Compound  Symmetry  Case  Method  Remark  Result  experimental value
IrHfLaSrO6  Pc  -  r2SCAN  -  calculated band-gap energy 2.26 eV  -
CaMnO3  Pnma  -  r2SCAN+U  -  ΔE_f -2.54 eV/atom  formation enthalpy -1238 kJ/mol (powder)
(0001)-oriented Rh3Ge2 surface  P-3m1  -  r2SCAN  -  r²SCAN adsorption energy E_ads of molecularly adsorbed CH4 -0.11 eV  -
Fe4Bi2O9  Pbam  -  r2SCAN+U  -  net spin moment 0.00 μB per atom  -
ScCaS2  R-3m  -  PBEsol  -  shear modulus μ 56 GPa; modulus of elasticity 138 GPa  -
In2Mg5Li2O9  Cm  -  G0W0 with the Bethe-Salpeter equation (from r2SCAN)  estimated for the indirect exciton, with the direct one at 5.34 eV  calculated optical band gap (G0W0-BSE) 5.17 eV  -
(211)-oriented Ni2MoTa3N surface  Fd-3m  no spin  r2SCAN  -  specific surface energy 3.02 J m⁻²  -
Cu4AcCa  Immm  -  r2SCAN  -  net spin moment 0.00 μB per atom  -
InFe15CaSi15O48  P1  -  r2SCAN+U  the magnetic order is undecided  largest atom-resolved magnetic moment 3.91 μ_B; J_s 0.07 T; energy of the lowest non-ferromagnetic order relative to the ferromagnetic state -4 meV per magnetic atom  -
BiK3O3  I-43m  -  a learned potential, on slabs that it relaxed and DFT didn't  -  average surface energy of the equilibrium crystal shape from slabs relaxed with a machine-learned potential rather than DFT 0.24 J m⁻²; percentage area of the dominant form in the equilibrium habit, from slabs optimised with a machine-learned interatomic potential and not DFT 100 %; Wulff shape flatness (MLIP-relaxed slabs, no DFT relaxation) 1; equilibrium morphology elongation (slabs optimised with an ML potential, not with DFT) 1; Wulff particle sphericity Ψ (surface slabs relaxed by a machine-learning force field, not DFT) 0.81  -
TlF3·H2O  Cm  -  HSE06  -  calculated minimum direct band gap 4.50 eV  -
W3C15As2O15  P-1  -  HSE06  -  calculated band-gap energy 2.54 eV  -
Ga2MgTe4  Pc  -  r2SCAN+rVV10  -  net spin moment 0.00 μB per atom  -
NiTiP2O8  C2/m  element: O, face: (0 0 1)  r2SCAN+U  -  O vacancy formation energy E_vac at the surface 4.34 eV  -
AlY2SiSe4  P-3m1  neutral Se vacancy (V(Se))  HSE06  -  net magnetic moment of the vacancy supercell relative to the pristine supercell 0.00 μ_B  -
GaPt4Rh2Th2  C2/m  -  r2SCAN  -  calculated band-gap energy 0.00 eV  -
Ni31Li2O32  R-3m  carriers: holes  HSE06 with spin-orbit coupling where it matters, averaged at 300 K, over all directions  without spin-orbit coupling  ⟨m_h*⟩ (HSE06) 1.49 m₀  -
AlLi4O2  R-3m  -  r2SCAN  -  cell volume per atom 12.5 Å^3/atom  -
ordered Hg0.625Zn0.375S  I-4m2  -  r2SCAN  -  net spin moment 0.00 μB per atom  -
Sn5Ir4  P-4c2  -  r2SCAN  -  ΔE_f -0.22 eV/atom  -
Cu6AgO8  Pmn2_1  -  r2SCAN  -  shear modulus μ 15 GPa; modulus of elasticity 42 GPa  -
TaWB2  Pmmn  -  r2SCAN  -  ΔE_f -0.62 eV/atom  -
CuPdTa8  R-3m  -  r2SCAN+rVV10  -  cell volume per atom 17.0 Å^3/atom  -
(11-1)-oriented Sn3MgAg2Se4S4 surface  C2/m  -  r2SCAN  -  specific surface energy 0.39 J m⁻²  -
VTa4Ca4CsO16  P2_1/c  -  r2SCAN  -  ΔE_f -3.19 eV/atom  -
Na2In2SiSe6  Cc  -  r2SCAN+rVV10  -  ΔE_f -0.89 eV/atom  -
(101)-oriented ordered FeAs0.5P1.5 surface  Pm  no spin  r2SCAN+rVV10  may be polar  specific surface energy 2.14 J m⁻²  -
(001)-oriented Co4GeP3 surface  P2_1/m  -  r2SCAN  -  r²SCAN adsorption energy E_ads of molecularly adsorbed H2 -0.20 eV  -
Ruddlesden-Popper TiSr2O4  I4/mmm  -  r2SCANh  -  ΔE_f -3.36 eV/atom  formation enthalpy -2288 kJ/mol, or -3.387 eV/atom (298 K, Kubaschewski's thermochemical tables)
double perovskite MnNiSm2O6  -  -  r2SCAN+U  -  cell volume per atom 11.2 Å^3/atom  -
OsNaO3  P2_1/m  -  r2SCAN  -  K_0 120 GPa  OsNaO3 (orthorhombic perovskite, Pnma): bulk modulus 152 GPa (synchrotron XRD compression to 41 GPa)
Ga6Ca5O14  Cmc2_1  -  r2SCAN  -  cell volume per atom 13.6 Å^3/atom  -